Simulation summary

Zr₃Si₄SbSe [Amm2, #38] was studied in r2SCAN meta-GGA, where its ΔH_f equals -0.83 eV atom⁻¹.
A neutral missing nickel atom (v_Ni) in Ni₅MnO₆ [P3̄m1, #164] was studied in r2SCAN+U, where its total magnetic moment difference (cell with one vacancy minus perfect cell) equals 0.00 Bohr magnetons.
a Zr₂VAl₃(213̄1) slab [R3̄m, #166] was studied in DFT (PBEsol), where its electron work function equals 3.86 eV.
Ca₂CuO₃ [Immm, #71] was studied in HSE06 hybrid DFT, where its computed bandgap energy equals 3.35 eV. In the lab, Ca2CuO3 (Immm) shows a band gap of 1.7 eV (electron spectroscopy).
Within r2SCAN meta-GGA, Sc₂Ti₆N₇ [Fm3̄m, #225] is found to have a B_0 of 239 GPa.
Within r2SCAN meta-GGA, Cs₄RbCuO₃ [C2/m, #12] is found to have a magnetic moment per atom of 0.00 μB/atom.
Hf₂ZrGe₃Sb₂Te [P4/nmm, #129] was studied in r2SCAN+rVV10, where its ΔH_f equals -0.66 eV atom⁻¹.
The (20-1) surface of GaHf6N3 [P21/m] was studied in r2SCAN meta-GGA (remark: on (20−1), with the saddle 0.39 eV below the gas), where its H₂ dissociation barrier starting from the gas-phase molecule at the r2SCAN level equals 0 eV.
Within r2SCAN meta-GGA, ThVN₂ [Pnma, #62] is found to have a crystallographic density D_x of 9.87 g cm⁻³, an energy relative to competing phases of 86 meV/atom, a crystal binding energy relative to isolated atoms of 6.56 eV atom⁻¹ and a N(E_F) of 0.08 per eV per atom.
Within r2SCAN+U, La₂Zn₂O₅ [Pnma, #62] is found to have an average volume per atom of 13.9 Å^3/atom.
Within HSE06 hybrid DFT, GeH₂TeO₆ [P1, #1] is found to have a computed bandgap energy of 4.17 eV.
BaY4Ga5 [Cmcm] was studied in r2SCAN+rVV10, where its crystallographic density D_x equals 5.25 g cm⁻³, its energy relative to competing phases equals 52 meV/atom, its crystal binding energy relative to isolated atoms equals 4.14 eV atom⁻¹ and its N(E_F) equals 0.52 per eV per atom.